Computed values

In₅P₄As [Imm2], -3% uniaxial strain along [010] by GGA-PBE => lattice constant a 4.250 Å, lattice constant b 20.59 Å, lattice constant c 6.091 Å, density 4.816 g/cm³, mean distance to the nearest neighbour 2.570 Å, shortest distance from P to its first shell of neighbours 2.561 Å
Sr₂HfZrO₆ [P4/mmm], at 10 GPa by SevenNet-l3i5 (machine-learned potential) => volume 13.7 Å³ per atom
Pb₄S₂SeTe [C2/m] by r²SCAN => volume 29.2 Å³ per atom
h-ScN [P63/mmc], -1% uniaxial strain along [0001] by revPBE+D3(BJ)-ATM => volume 13.1 Å³ per atom; vs observed: unstrained ScN (Fm-3m): volume = 11.39 Å³/atom (diffraction)
NbW₃S₈ [Pmm2] by r²SCAN => density of states within about 0.4 eV of the Fermi level 0.220 states/eV per atom
La3Si2N3O4 [I-4m2] by GGA-PBE => density 6.657 g/cm³, mean distance to the nearest neighbour 2.105 Å, lattice constant a 3.684 Å, lattice constant c 21.28 Å, mean distance from the Si site to its 5 nearest neighbours 1.843 Å
Ti₂TaAlC₂ [P6₃/mmc] by r²SCAN => calculated band gap 0.00 eV
hexagonal diamond elemental silicon, +4.5% biaxial strain in the (0001) plane, other dimensions held by MACE-MPA-0 (machine-learned potential) => energy relative to the unstrained cell 51.87 meV/atom, mean in-plane stress, positive in tension 8.290 GPa